First-principles data

Within PBE, a nanosheet of Sn3H is found to have an a of 4.709 Å and a vertical height h between the lowest and highest atoms of 11.94 Å. A nanosheet of rhombohedral Bi2Te2S [R-3m, #166] (1 ML) was studied in PBE+D3, where its theoretical band gap equals 1.0 eV. Experimentally, bulk Bi2Te2S (R-3m) has a band gap of 0.22 eV (polycrystal, from the Seebeck coefficient against temperature). tetragonal Cd2ZnSSe2 [I-4m2, #119] was studied in PBE+D3, where its theoretical band gap equals 0.8 eV. orthorhombic K2TaNbO6 [Amm2, #38] was studied in LAK, where its theoretical largest gap near E_F equals 2.422 eV and its theoretical ε(lowest unoccupied) − ε(highest occupied) equals 2.422 eV. In experiments on KTa0.5Nb0.5O3 (alloy), the band gap is 3.6 eV. monoclinic YAl3N4 [C2/m, #12] was studied in MACE-MPA-0 (machine-learned potential), where its enthalpy of formation equals -1.2 eV/atom. Within WC, the (100) surface of CaCoNiAs2 [I-4m2] (8.0 Å film) (remark: doubtful) is found to have a magnetization M of 0.0 μB/atom. A neutral Al vacancy (6-fold site) in rhombohedral Mg3Al2O6 [R3m, #160] (44-atom cell, chemical potentials of the pure elements) was studied in r²SCAN, where its ΔE_f equals 11.2 eV. rhombohedral CuCrS2 [R3m, #160] was studied in HSE03, where its theoretical largest gap near E_F equals 0.838 eV, its theoretical ε(lowest unoccupied) − ε(highest occupied) equals 0.838 eV and its maximum site-projected spin moment equals 3.117 Bohr magnetons. When it is measured, the ordered moment is 2.37 μB (for Cr, by neutron diffraction). When CuCrS2 (R3m) is measured, the band gap is 0.83 eV (nanostructure, UV-vis-NIR absorption). Within MACE-MPA-0 (machine-learned potential), the (11-20) surface of CdZn4S5 [R3m] (3.8 Å film) is found to have an E_surf of 0.3 J/m². Within LDA, trigonal PtPd2 [P-3m1, #164] (remark: doubtful) is found to have an average DOS within approximately ±0.4 eV of the Fermi level of 1.596 states/eV per atom. Within MACE-MPA-0 (machine-learned potential), the (1 0 0) tetragonal Sr2TiSnO6 surface [I4/m, #87] (film 8.4 angstroms in thickness) is found to have an E_surf of 1.0 J/m². Within LDA, a neutral Te vacancy in alpha-MoTe2 (Mo-rich case, periodic cell with 24 atoms) is found to have a ΔE_f of 2.8 eV. monoclinic Sc3InGaN5 [Cm, #8] was studied in PBE, where its enthalpy of formation equals -1.0 eV/atom. Within LDA, the (1 1 1) cuprite-type Ag2O surface (film 8.0 angstroms in thickness) is found to have a CBM depth below vacuum of 4.8 eV. Ag3As [P63/mmc] was studied in RPBE, where its theoretical band gap equals 0.0 eV. Within PET-MAD-S 1.6 (machine-learned potential), the (110) surface of LiZnN [F-43m] (5.2 Å film) is found to have an E_surf of 1.2 J/m².